compound  symmetry  system  method  calculated band gap [eV]  lab value
Mn<sub>2</sub>PbF<sub>6</sub>  P-31m  no spin  optB88-vdW+U+SOC  0.0  -
Pd6BiTe2  I4mm  -  r2SCAN+rVV10+SOC  0.0  -
SnPtCd<sub>2</sub>  Cmc2<sub>1</sub>  +1% uniaxial strain along [001]  optB88-vdW  0.0  -
ordered Mg<sub>0.5</sub>Cd<sub>0.25</sub>Zn<sub>0.25</sub>O  P3m1  -  HSE06 hybrid DFT  2.2  -
ZnPb<sub>2</sub>S<sub>2</sub>Se  Cmc2<sub>1</sub>  -  N12-SX  1.7  -
RuHfGe  Pnma  +1% biaxial strain in the (100) plane  DFT (PBEsol)  0.0  -
Hf3Co2V2Si5  Pmm2  -  DFT (PBEsol)  0.0  -
rhombohedral AlLaO<sub>3</sub>  -  +2% biaxial strain in the (10-10) plane, other dimensions held  HSE06 hybrid DFT  5.5  unstrained AlLaO3 (perovskite, R-3c): band gap 5.6 eV
ordered Rb<sub>0.5</sub>Na<sub>2.5</sub>As  Immm  +0.5% biaxial strain in the (010) plane  HSE06 hybrid DFT  0.4  -
Ga<sub>2</sub>Te<sub>5</sub>  I4/m  +3.38% shear strain between [001] and [100]  RS-DDH  1.4  Ga2Te5 (I4/m): smallest direct gap 1.36 eV (film, optical absorption corrected for scattering)
Ga<sub>2</sub>Au<sub>2</sub>ScMg<sub>2</sub>  R-3m  -  HSE06 hybrid DFT  0.0  -
Sr2Mn4GaSi3  Amm2  -  HSEsol  0.0  -
Cr<sub>3</sub>Ge  Fm-3m  +1% biaxial strain in the (111) plane, other dimensions held  DFT (PBEsol)  0.0  unstrained Cr3Ge (A15, Pm-3n): band gap 0 eV (a metal, no gap)
Au2CdSiS3Te  Cm  -  HSE06 hybrid DFT  0.8  -
LiCd2GaTe4  I-42m  -  HSE06 hybrid DFT  2.2  -
BiSn<sub>2</sub>LaO<sub>6</sub>  R-3  -  PBE0@PBE  2.9  -
ZnCu<sub>2</sub>Mn  P4/mmm  -0.5% biaxial strain in the (001) plane  DFT (PBEsol)  0.0  -
NbMn2Te6  C2/m  +1.6% biaxial strain in the (010) plane  HSE06 hybrid DFT  0.0  -
Ga2Te3  P61  -  GW (G0W0 from r2SCAN)  1.6  Ga2Te3 (F-43m): band gap 1.1 eV (298 K)
V4Mo3Ni  P4/mmm  -  WC  0.0  -
Cu<sub>2</sub>SrO<sub>2</sub>  I4<sub>1</sub>/amd  +0.75% uniaxial strain along [110]  r2SCAN meta-GGA  2.1  unstrained Cu2SrO2 (I41/amd): band gap 3.3 eV
ordered Rb<sub>1.5</sub>Li<sub>0.5</sub>AgBi  Pm  -  DSH  1.2  -
Al<sub>4</sub>MgY  F-43m  on the lattice of CaMgAl4  HSE12s  0.0  -
Cu<sub>5</sub>Ni<sub>2</sub>Co  C2/m  -  r2SCAN meta-GGA  0.0  -
LiCaAs  P-6m2  -  AM05  0.2  -
CdAg<sub>2</sub>SiSe<sub>4</sub>  I-42m  -  DFT (PBEsol)  0.3  -
FeMnSr<sub>3</sub>O<sub>7</sub>  I4mm  -  HSE06 hybrid DFT  0.0  -
Cu<sub>5</sub>Ge  R32  +1.5% uniaxial strain along [11-20]  vdW-DF3-opt2  0.0  -
TlPd<sub>7</sub>  Fm-3m  on the lattice of Pd7Al  r2SCAN+D3(BJ)  0.0  -
CdLi<sub>2</sub>Si  F-43m  -  HSE06 hybrid DFT  0.3  -
C<sub>4</sub>H<sub>6</sub>N<sub>2</sub>Te<sub>2</sub>Ge  Pmmn  -  vdW-DF3-opt1  2.6  -
AlRuCrHf  F-43m  spins parallel  r2SCAN meta-GGA  0.3  -